Computed values

Within DFT-PBEsol, CsRbSnBr6 (space group F-43m) is found to have a bulk elastic modulus of 12 GPa. NbW (space group Cmmm) was studied in DFT-PBE, where its lattice parameter a equals 3.229 Å, its b equals 4.554 Å, its c equals 4.605 Å, its theoretical density equals 13.57 g/cm^3, its average nearest-neighbour interatomic distance equals 2.791 Å and its minimum nearest-neighbour distance equals 2.791 Å. A neutral missing Sb atom (VSb) in gallium(III) antimonide (32-atom simulation cell, Sb-rich chemical potentials) was studied in DFT-PBE (remark: doubtful), where its formation energy E_f equals 2.58 eV. ordered Sc0.5In0.5N (space group P4/mmm) was studied in DFT-PBEsol, where its G_H equals 120.9 GPa, its polycrystalline Young's modulus (Hill) equals 300.3 GPa, its ΔE_mix vs. Fm-3m ScN and Fm-3m InN equals 76.67 meV atom⁻¹, its Poisson's ratio ν_H in the Hill approximation equals 0.242, its longitudinal sound speed in the polycrystalline material equals 7.367 km s⁻¹ and its transverse sound velocity v_t of the polycrystalline aggregate equals 4.296 km s⁻¹. Within DFT-r2SCAN, wolfram(111) surface (slab thickness = 6.4 Å) is found to have a mean density of states in a window of roughly ±0.2 eV centred on E_F of 0.835 states/eV per atom. An atomically thin sheet of α-molybdic anhydride (space group Pnma) (2 monolayers) was studied in optB88-vdW, where its calculated smallest valence-to-conduction band gap at the same k-point equals 2.646 eV. Experimentally, MoO3 (orthorhombic alpha-MoO3, Pnma) has a smallest direct gap of 3.2 eV (nanostructure, diffuse reflectance spectroscopy). HgZnSSe(11-20) surface (space group P3m1) (slab thickness = 6.0 Å) was studied in DFT-PBE (remark: doubtful: it includes the strain energy of another functional's geometry), where its surface energy equals 0.18 J m-2. GaAlO3 (space group R32) was studied in DFT-PBE, where its atomic volume equals 9.4 Å³/atom. Within MACE-MPA-0+D3(BJ) (machine-learned potential), a neutral Cs-on-Ag antisite defect (CsAg) in CsAgO (space group I4/mmm) (36 atoms per supercell, pure elements as reference) is found to have a formation energy E_f of -0.28 eV. The (100) surface of InB2Sb3 (space group Imm2) (3.9 Å film) was studied in DFT-PBE, where its conduction band minimum below the vacuum level equals 3.82 eV. Within DFT-PBE, Na3YIn2S6 (space group C2/m) (remark: doubtful) is found to have a directionally averaged hole effective mass (harmonic mean) of 1.502 m_e. B-site Si (SiB) (next to 4 As) in InB2PAs2 (space group P3m1) (substitution level 1/8) was studied in DFT-PBEsol, where its mean density of states in a window of roughly ±0.4 eV centred on E_F equals 0.198 states/eV per atom. Within DFT-PBEsol, S substituting for Br in Th2N2BrCl (space group P21/m) (1 in 4) is found to have a net magnetic moment of the simulation cell (spin only) of 0.959 μ_B and a maximum local spin moment of 0.152 μ_B. Cs2Pb2IBr5 (space group I4/mmm) was studied in SCAN, where its atomic volume equals 42.6 Å³/atom. An atomically thin sheet of 2H β-gallium monoselenide (2 monolayers) was studied in PBE+D3(BJ), where its energy of cleavage equals 0.31 J m-2. Within RPBE, TaNb5N6(10-10) surface (space group P-62m) (slab thickness = 4.4 Å) is found to have a vacuum work function of 3.23 eV. WZrMo2Se8 (space group Pmm2) was studied in DFT-PBE (remark: doubtful: it includes the strain energy of another functional's geometry), where its ΔE_mix vs. Pmm2 WMo3Se8 and Pmm2 WZr3Se8 equals 39.08 meV atom⁻¹. GeBi2Se2Te2 (space group R3m) was studied in r2SCAN+rVV10 (remark: doubtful: the k-points may have missed a band edge, or a crossing of bands), where its calculated maximum gap around the Fermi energy equals 0.460 eV and its calculated highest occupied to lowest unoccupied eigenvalue gap equals 0.460 eV. Within DFT (LDA), an atomically thin sheet of ScSbSe2Te (space group R3m) (thickness 1 layer) is found to have a directionally averaged hole effective mass (harmonic mean) of 0.208 m_e. Within PBE+D3(BJ), BiSbSe2Te (space group Cm) is found to have an electron effective mass m* of 0.12 m_e. A slab cut parallel to the (110) plane of titanium(III) nitride (~9 Å thick) was studied in DFT-PBE, where its vacuum work function equals 3.08 eV. An atomically thin sheet of zirconium(IV) telluride (space group P-3m1) (4 monolayers) was studied in DFT (LDA), where its mean density of states in a window of roughly ±0.2 eV centred on E_F equals 0.332 states/eV per atom. Within MACE-MPA-0 (machine-learned potential), CoNiB (space group Fmmm) (remark: without LO-TO splitting) is found to have an ω_max(Γ) of 511 cm⁻¹. V2HfTa2C5(010) surface (space group Imm2) (slab thickness = 4.4 Å) was studied in DFT-PBEsol, where its vacuum work function equals 3.62 eV.